Simulation summary

formula & symmetry & experimental value & method & result \\
\hline
Sr3SnI8 & R-3m & - & r²SCAN & high-frequency dielectric constant ε_∞ 3.97 \\
Na4Cu2OTe2 & #139 & - & r²SCAN & high-frequency dielectric constant ε_∞ 4.31; lowest optical phonon frequency -111 cm-1; highest Γ-point phonon frequency including LO–TO splitting 805 cm-1 \\
Li2MgO2 & #164 & - & r²SCAN & high-frequency dielectric constant ε_∞ 2.88; lowest optical phonon frequency 309 cm-1; highest Γ-point phonon frequency including LO–TO splitting 763 cm-1; 1/ε_∞ − 1/ε_0 0.233 \\
KHfF5 & #15 & - & r²SCAN & high-frequency dielectric constant ε_∞ 2.05; wavenumber of the lowest optical phonon at the Γ point -26 cm-1; highest Γ-point phonon frequency including LO–TO splitting 619 cm-1 \\
OsPS & #14 & - & r²SCAN & high-frequency dielectric constant ε_∞ 15.15; wavenumber of the lowest optical phonon at the Γ point 148 cm-1; highest Γ-point phonon frequency including LO–TO splitting 513 cm-1 \\
NaLi(NO3)2 & P21/c & - & r²SCAN & high-frequency dielectric constant ε_∞ 2.37; lowest optical phonon frequency 86 cm-1; highest Γ-point phonon frequency including LO–TO splitting 1499 cm-1; 1/ε_∞ − 1/ε_0 0.271 \\
NaRaF3 & #127 & - & r²SCAN & high-frequency dielectric constant ε_∞ 2.38 \\
NaCuTe & #194 & - & r²SCAN & high-frequency dielectric constant ε_∞ 7.65 \\
Na2SO3 & #147 & - & r²SCAN & high-frequency dielectric constant ε_∞ 2.44; lowest optical phonon frequency 90 cm-1; highest Γ-point phonon frequency including LO–TO splitting 1041 cm-1; in-phase vibration frequency of Na and its periodic replicas 193 cm-1 \\
CsAuF2 & #123 & - & r²SCAN & high-frequency dielectric constant ε_∞ 2.77; wavenumber of the lowest optical phonon at the Γ point 62 cm-1; highest Γ-point phonon frequency including LO–TO splitting 566 cm-1 \\
Cs8Hf4AsF21 & #150 & - & r²SCAN & high-frequency dielectric constant ε_∞ 2.67; lowest optical phonon frequency -34 cm-1; highest Γ-point phonon frequency including LO–TO splitting 579 cm-1; highest principal index of refraction 1.78; largest principal value of Z*(Hf) 9.95 e \\
ThNCl & #129 & - & r²SCAN & high-frequency dielectric constant ε_∞ 5.49 \\
NbP5O15 & #5 & - & r²SCAN & high-frequency dielectric constant ε_∞ 2.86; lowest optical phonon frequency -8 cm-1; highest Γ-point phonon frequency including LO–TO splitting 1379 cm-1 \\
Rb2MgSiO4 & I-4 & - & r²SCAN & high-frequency dielectric constant ε_∞ 2.63; wavenumber of the lowest optical phonon at the Γ point 57 cm-1; highest Γ-point phonon frequency including LO–TO splitting 993 cm-1; mean polar phonon frequency 84 cm-1 \\
BiSbSe2S & #156 & - & r²SCAN & high-frequency dielectric constant ε_∞ 14.57 \\
Hg3Te2O4F4 & #2 & - & HSE06 & high-frequency dielectric constant ε_∞ 3.02; wavenumber of the lowest optical phonon at the Γ point 32 cm-1; highest Γ-point phonon frequency including LO–TO splitting 810 cm-1 \\
BaCaGe & #62 & - & r²SCAN & high-frequency dielectric constant ε_∞ 14.27; wavenumber of the lowest optical phonon at the Γ point 50 cm-1; highest Γ-point phonon frequency including LO–TO splitting 193 cm-1 \\
ordered LiI0.5Br0.5 & #129 & - & r²SCAN & high-frequency dielectric constant ε_∞ 3.52 \\
PdNb2O6 & #71 & - & r²SCAN & high-frequency dielectric constant ε_∞ 7.49; lowest optical phonon frequency -214 cm-1; highest Γ-point phonon frequency including LO–TO splitting 858 cm-1 \\
Ba2WO5 & P4mm & - & r²SCAN & high-frequency dielectric constant ε_∞ 3.62; wavenumber of the lowest optical phonon at the Γ point 57 cm-1; highest Γ-point phonon frequency including LO–TO splitting 858 cm-1; mean polar phonon frequency 125 cm-1 \\
RbLuS2 & #166 & - & r²SCAN & high-frequency dielectric constant ε_∞ 4.57 \\
chalcopyrite AgGaS2 & - & electronic permittivity 5.7 (optical reflectivity) & r²SCAN & high-frequency dielectric constant ε_∞ 6.27 \\
CsPO3 & #14 & - & HSE06 & high-frequency dielectric constant ε_∞ 2.32; wavenumber of the lowest optical phonon at the Γ point 38 cm-1; highest Γ-point phonon frequency including LO–TO splitting 1328 cm-1 \\
MgGa2Te4 & #121 & - & r²SCAN & high-frequency dielectric constant ε_∞ 8.05 \\